Simulation summary

| Crystal | Symmetry | Method | Result | experimental value |
|---|---|---|---|---|
| C16H16CuN2O10 | P-1 | r2SCAN+rVV10 | atomic volume 9.4 A^3/atom | volume = 10.16 Å³/atom (296 K, diffraction) |
| Y3Ir2Si4 | C2/m | DFT-r2SCAN | ρλ figure of merit along the worst transport axis 36.3 ×10⁻¹⁶ Ω m² | - |
| CsAlH | R-3m | r2SCAN + SOC | valence-band spin-splitting energy 0.00 meV; valence-band linear Rashba/Dresselhaus spin-splitting coefficient 0.00 eV Å; conduction band spin-splitting energy 0.00 meV; conduction-band spin-splitting coefficient α 0.00 eV Å | - |
| Rh3Bi | Pm-3m | DFT-HSE06 | calculated band-gap energy 0.00 eV | - |
| La2RuZn3 | R-3m | DFT-r2SCAN | DOS at E_F 0.78 per eV per atom | - |
| Cu2Sb2S5 | C2/m | r2SCAN+rVV10 | elastic modulus c44 28.7 GPa; elastic modulus c55 10.3 GPa; elastic modulus c66 7.0 GPa; elastic modulus c15 0.6 GPa; elastic modulus c25 -2.7 GPa; elastic modulus c35 -9.1 GPa | - |
| SrCaMg2Sn2 | P3m1 | DFT-r2SCAN | reflectivity for light of wavelength 450 nm 55 %; reflectivity for light of wavelength 550 nm 58 %; reflectivity for light of wavelength 633 nm 60 %; reflectivity for light of wavelength 650 nm 59 % | - |
| RbC2N2I3 | Pmmn | r2SCAN+rVV10 | m_e* (DOS) 2.2 m_0; effective conduction band density of states (300 K) 8.2e+19 cm^-3; energy separation to the next conduction band 0.18 eV; effective mass of a hole (m*_h) 2.8 m_0; m_h* (DOS) 7.3 m_0; 300 K effective density of valence-band states N_V 4.9e+20 cm^-3 | - |